Calculated properties

[r2SCAN] MgO3Rh (space group P21/m) (remark: the magnetic order is undecided): total magnetic moment per atom = 0.2 Bohr magnetons per atom
[r2SCAN+rVV10] Hf3Si (space group P42/n), (210) surface: surface formation energy = 2.4 J/m^2
[r2SCAN+rVV10] ordered Cd0.25Zn0.75Te (space group I-42m): shear modulus of elasticity = 21 GPa, Young's modulus E = 56 GPa
[B3LYP] Al16AuCu15S8Se24 (space group P1): total magnetic moment per atom = 0.0 Bohr magnetons per atom
[r2SCANh] AsRhSe (space group P213), neutral V_Se: total magnetic moment difference (cell with one vacancy minus perfect cell) = 0.00 Bohr magnetons
[HSE06 with spin-orbit coupling where it matters, averaged at 300 K, over all directions] monoclinic copper germanium sulfide: ⟨m_h*⟩ (HSE06) = 0.61 m₀
[HSE06] bismuth tantalate (space group Pnna): computed minimum direct energy gap = 4.49 eV [expt.: BiTaO4 (P-1): band gap = 3.06 eV (powder, UV-vis diffuse reflectance)]
[an optimally tuned hybrid with spin-orbit coupling] RbSnTe3 (space group P-1): computed E_g = 1.5 eV
[r2SCAN] Cu3N5Sr6 (space group P42mc), Mg_i: change in total magnetic moment of the cell on adding one Mg atom = 0.00 Bohr magnetons
[r2SCAN+rVV10] ordered Mg0.25Cd0.5Zn0.25S (space group I-42m): crystal density = 4.02 g/cm3, energy above the convex hull of competing phases = 26 meV per atom, cohesive energy of the solid = 3.34 eV/atom
[r2SCAN] As2CuGa3Te2 (space group P-4m2): total magnetic moment per atom = 0.0 Bohr magnetons per atom
[r2SCAN] InO2Sc3 (space group Pmmn): total magnetic moment per atom = 0.0 Bohr magnetons per atom
[r2SCAN] Gd7Sc8RhO16 (space group C2/m): cell volume per atom = 17 A^3/atom
[the study of a defect (r2SCAN+rVV10, against HSE06's band edges)] cinnabar-type mercury selenide, Li_Hg: defect formation enthalpy at mid-gap E_F under the growth conditions most favourable to the defect = 0.32 eV
[r2SCAN+rVV10] KSb2Se4 (space group P-1), neutral Se vacancy: total magnetic moment difference (cell with one vacancy minus perfect cell) = 0.00 Bohr magnetons
[r2SCAN+rVV10] Ba4O3 (space group R-3m), (01-15) surface plane: surface formation energy = 0.4 J/m^2
[r2SCAN+U] Mo2O11V2 (space group Pnma): crystal density = 3.45 g/cm3, energy above the convex hull of competing phases = 19 meV per atom
[HSE06] ordered In1.5Al0.5O3 (space group Ia-3): computed E_g = 3.1 eV
[r2SCAN] Mg5O6Zn (space group C2/m): computed E_g = 4.5 eV
[HSE06] Bi3O7Sb (space group P-1): computed minimum direct energy gap = 3.59 eV, computed band gap with SOC = 3.24 eV [expt.: band gap = 2.71 eV (powder, UV-vis diffuse reflectance)]
[r2SCAN+rVV10] GeTe3Zr3 (space group R3m): formation energy from the elements = -0.9 eV/atom
[r2SCAN+rVV10] Cl6LiRb2Tl (space group Fm-3m): bulk modulus B = 27 GPa
[r2SCAN] Al6Pt4Sm (space group P-6m2), (50-52) surface plane: surface formation energy = 1.5 J/m^2
[r2SCAN] Y3Ni2Zn9 (space group Immm), (010) surface, no spin: surface formation energy = 1.3 J/m^2
[the study of doping limits (r2SCAN, against HSE06's band edges)] Si3As4 (space group P-43m): E_C − E_F at the n-type doping limit = -0.80 eV, p-type doping limit relative to the valence band maximum = -0.12 eV
[r2SCAN] O6PtSr4 (space group R-3c): α_V/3 at 300 K (r2SCAN, full QHA) = 12.4 ×10⁻⁶ K⁻¹, fraction of the positive contribution to thermal expansion canceled by modes with negative Grüneisen parameters at 300 K (r2SCAN) = 0.00 %
[r2SCAN] Hf3Mn2Ga6 (space group Pmmn): crystal density = 9.73 g/cm3, energy above the convex hull of competing phases = -12 meV per atom, cohesive energy of the solid = 4.33 eV/atom, total DOS at the Fermi energy = 0.49 per eV per atom
[HSE06] HfLi2N2 (space group P-3m1): computed minimum direct energy gap = 3.87 eV, computed band gap with SOC = 2.89 eV
[r2SCAN] Ti (space group Pm-3n), no spin: cell volume per atom = 17 A^3/atom [expt.: Ti (P63/mmc): volume = 17.64 Å³/atom (diffraction)]
[r2SCAN+rVV10] O2PbSr (space group P21/m): crystal density = 7.80 g/cm3, energy above the convex hull of competing phases = 58 meV per atom, cohesive energy of the solid = 4.79 eV/atom
[r2SCANh] Ag8Al7O16Zn (space group P-3m1): crystal density = 6.44 g/cm3, energy above the convex hull of competing phases = 31 meV per atom
[HSE06] BiO3Tm (space group R3c) (remark: 4f levels left out): computed E_g = 4.4 eV